At the HSE06@PBE level, BaSr4Ta2Nb2O15 [P3m1] shows a calculated electronic band gap of 4.99 eV. According to DFT-PBEsol, Ge2O8SiSn [P2] has a calculated largest eigenvalue gap in the neighborhood of the Fermi level of 2.195 eV and a calculated HOMO-LUMO gap of 2.195 eV. At the r2SCAN+D3(BJ) level, MgO4Sn3 [Pmm2] shows a cell parameter a of 3.780 Å, a b of 7.609 Å, a cell parameter along the c axis of 4.753 Å, a ρ of 5.397 g/cm3, a mean nearest-neighbour (NN) spacing of 2.094 Å and a mean spacing of neighbouring layers of 4.753 Å. At the PET-OMAD-S+D3(BJ) (machine-learned potential) level, the neutral selenium self-interstitial (Se_i) in ZnSe (zinc(II) selenide) [P6422] (24-atom cell, Zn-rich) shows a formation energy of 2.80 eV. At the HSE03 level, Br substituting for Cl (next to 2 Ti) in a sheet of ZnTiO2Cl2 (1 in 8) shows a calculated largest eigenvalue gap in the neighborhood of the Fermi level of 3.284 eV and a calculated HOMO-LUMO gap of 3.284 eV. Experiment gives Au5Sr (P6/mmm) a volume of 21.10 Å³/atom (diffraction). According to SevenNet-0 (machine-learned potential), Au5Sr [P6/mmm] has a mean atomic volume of 22.1 A^3/atom. At the DFT-PBEsol level, Ca4HfS12Zr3 [Pm] shows an average nearest-neighbor distance around Zr (CN = 6) of 2.548 Å and an average nearest-neighbor distance around Hf (CN = 6) of 2.531 Å. At the DFT-PBE level, LiMo2NaO6 [R32] (remark: doubtful: it includes the strain energy of another functional's geometry) shows a mixing enthalpy with respect to R-3c NaMoO3 and R-3c LiMoO3 of 20.11 meV atom⁻¹. At the PET-OMAD-S (machine-learned potential) level, a GePt2Si(010) slab [Pmc21] (12.1 Å film) shows a surface energy per unit area of 1.87 J m⁻². At the SevenNet-0 (machine-learned potential) level, 2H-vanadium(IV) sulfide (remark: doubtful: it includes the strain energy of another functional's geometry) shows a formation enthalpy of -0.81 eV per atom. At the DFT-PBE level, a germanium substitutional on gallium (GeGa) in As2GaIn [P3m1] (under -1.5% of biaxial strain in the (0001) plane, 1 in 9) shows a cell parameter a of 4.147 Å, a cell parameter along the c axis of 7.012 Å, a ⟨dNN⟩ (dopant site, 4-fold coordination) of 2.550 Å and a relative change in volume per atom of 0.097 %. According to DFT-PBEsol, a (100)-oriented film of CoLaSi (about 8 Å thick (on the ordered crystal's own axes), with As for the outermost Si) has a work function of 2.83 eV.